Q: What does DFT (r2SCAN) give for orthorhombic WMo<sub>2</sub>Al [Ama2, orthorhombic] (-2.4% uniaxial strain along [001])?
A: The atomic volume is 15 Å³/atom.

Task: estimate the AM05 result for nickeline (nickel monoarsenide) [P6<sub>3</sub>/mmc, hexagonal] (at 5 GPa).
Answer: atomic volume 13 Å³/atom
As measured, NiAs (P63/mmc) at ambient pressure has a volume of 14.07 Å³/atom (diffraction).

Q: What does SevenNet-0 (machine-learned potential) give for rhombohedral SrCaPt<sub>3</sub>O<sub>8</sub> [R3m, rhombohedral]?
A: The atomic volume is 14 Å³/atom.

Task: estimate the DFT (LDA) result for monoclinic Pb<sub>6</sub>S<sub>5</sub>Se [C2/m, monoclinic] (at 4 GPa).
Answer: atomic volume 24 Å³/atom

Q: What does DFT (PBEsol) give for FeSi-type RhSn (remark: doubtful: the pseudopotential, basis or grid may have caused an error)?
A: The atomic volume is 18 Å³/atom.
Measurements on it find a volume of 16.92 Å³/atom (diffraction).

Q: What does DFT (PBE) give for orthorhombic Mn<sub>2</sub>Tl<sub>5</sub>Ge<sub>5</sub> [Cmcm, orthorhombic]?
A: The atomic volume is 25 Å³/atom.

Task: estimate the MACE-MPA-0 (machine-learned potential) result for hexagonal FeCo<sub>9</sub> [P-6m2, hexagonal] (at 4.5 GPa).
Answer: atomic volume 11 Å³/atom

Task: estimate the DFT (PBE) result for tetragonal InGaBi<sub>2</sub> [P-4m2, tetragonal].
Answer: atomic volume 37 Å³/atom

Task: estimate the DFT (r2SCAN) result for LiH2OCl [Cmcm] (-0.75% biaxial strain in the (100) plane).
Answer: atomic volume 11 Å³/atom
When unstrained LiH2OCl (Cmcm) is measured, the volume is 11.26 Å³/atom (173 K, diffraction).

Q: What does PET-OMat-S (machine-learned potential) give for hexagonal Ag<sub>2</sub>Ga [P-62m, hexagonal] (+1% biaxial strain in the (0001) plane)?
A: The atomic volume is 18 Å³/atom.

Task: estimate the PET-MAD-S 1.6 (machine-learned potential) result for LiAlPBr [P63mc].
Answer: atomic volume 25 Å³/atom

Q: What does SevenNet-0+D3(BJ) (machine-learned potential) give for monoclinic MgZn<sub>2</sub>O<sub>3</sub> [P2<sub>1</sub>/m, monoclinic]?
A: The atomic volume is 10 Å³/atom.